| crystal | space group | system | expt. | functional | remark | result |
|---|---|---|---|---|---|---|
| BN<sub>2</sub>Sc | C2/m | +2% uniaxial strain parallel to [100] | - | DFT (r2SCAN) | - | longest N–neighbour distance in the first coordination sphere 1.564 angstrom; average transverse strain -0.726 % |
| MnO<sub>6</sub>SeSr | P312 | - | - | DFT (r2SCAN) | - | K<sub>0</sub> 120 GPa |
| F<sub>6</sub>MoRa | R-3m | biaxially strained by +2% in the (11-20) plane, cell otherwise fixed | - | DFT (r2SCAN) | doubtful: the cells may be in different spin or electronic states, so their differences needn't come from the stated change | elastic strain energy -14.87 meV atom⁻¹ |
| CoSi<sub>2</sub>Ti<sub>5</sub> | P-4m2 | - | - | DFT (r2SCAN) | - | density 5.145 g/cm^3; mean NN distance 2.467 angstrom; a 4.845 angstrom; cell length c 4.874 angstrom; average of the 14 shortest interatomic distances from the Ti site 2.823 angstrom |
| Ag<sub>2</sub>Se<sub>3</sub>Si | Cc | - | - | DFT (r2SCAN) | - | formation energy from the elements -0.3 eV per atom |
| FeCoMn | Pnma | -1% uniaxial strain along [010] | - | DFT-PBEsol | - | cell volume per atom 10 Å^3/atom |
| Cu<sub>4</sub>IrNi<sub>5</sub> | P4/mmm | - | - | PET-OMat-S (machine-learned potential) | - | cell volume per atom 12 Å^3/atom |
| Ge<sub>3</sub>PtSr | I4mm | biaxially strained by -4.5% in the (001) plane, cell otherwise fixed | unstrained Ge3PtSr (BaNiSn3 type, I4mm): band gap 0 eV (a metal, no gap) | DFT (r2SCAN) | - | calculated band gap E<sub>g</sub> 0.0 eV |
| Al<sub>3</sub>Mo<sub>4</sub> | Fmmm | - | - | MACE-MPA-0 (machine-learned potential) | - | lowest zone-center optical phonon frequency (negative if imaginary) 44.66 cm-1 |
| Sr2Co2O5 | P4/mmm | - | SrCoO2.5 (Ima2): ordered moment 3.12 μB (for Co, give or take 0.13, the larger of two, on the octahedral site, at 10 K, by neutron diffraction, on a powder) | PBEsol+U+SOC | - | DOS within ~0.2 eV of E<sub>F</sub> 0.248 states/eV per atom; maximum local spin moment 2.771 Bohr magnetons; magnitude of the largest atomic orbital magnetic moment 0.482 Bohr magnetons |
| barium magnesium fluoride | Cmcm | +1% uniaxial strain parallel to [010] | unstrained BaMgF4 (Cmc21): volume 14.47 Å³/atom (150 K, diffraction) | hybrid DFT (HSE06) | - | cell volume per atom 15 Å^3/atom |
| Co<sub>2</sub>FeNi<sub>2</sub>Pt<sub>5</sub> | P2/m | - | - | PBEsol+SOC | - | DOS within ~0.2 eV of E<sub>F</sub> 1.132 states/eV per atom; maximum local spin moment 2.893 Bohr magnetons; magnitude of the largest atomic orbital magnetic moment 0.082 Bohr magnetons |
| AsCo<sub>2</sub>MgP | I4mm | - | - | MACE-MPA-0 (machine-learned potential) | without LO-TO splitting | highest Γ-point phonon frequency 369 cm-1 |
| AgP2BiSe6 | - | sheet | - | DFT (LDA) | - | CBM effective mass 0.16 m0 |
| GeSi<sub>3</sub>W<sub>2</sub> | Cm | - | - | DFT-PBEsol | - | calculated band gap E<sub>g</sub> 0.0 eV |
| BaCd<sub>6</sub>Zn | P4/mmm | (110) plane strained biaxially by -1% | - | DFT (LDA) | - | cell volume per atom 23 Å^3/atom |